How well do first-principles methods describe Li2MgPb (Fm-3m)?

Lattice constant a
- calculated, r²SCAN: 6.756 Å
- calculated, PBEsol: 6.739 Å
- calculated, PBE: 6.824 Å
- expt.: 6.781 Å (Cu2MnAl type)
- expt.: 6.822 Å (diffraction)

Volume
- calculated, PET-MAD-S 1.6 (machine-learned potential): 19.35 Å³/atom
- calculated, PET-OMat-S (machine-learned potential): 19.54 Å³/atom
- calculated, revPBE: 20.84 Å³/atom
- calculated, PBE: 19.87 Å³/atom
- calculated, MS2: 19.35 Å³/atom
- calculated, r²SCAN: 19.36 Å³/atom
- calculated, PBEsol: 19.13 Å³/atom
- calculated, SCAN: 19.09 Å³/atom
- calculated, PET-OMAD-S (machine-learned potential): 19.1 Å³/atom
- calculated, LDA: 18.48 Å³/atom
- calculated, rev-vdW-DF2: 19.56 Å³/atom
- calculated, r2SCAN+rVV10: 19.13 Å³/atom
- calculated, MACE-MPA-0 (machine-learned potential): 20.19 Å³/atom
- expt.: 19.49 Å³/atom (diffraction)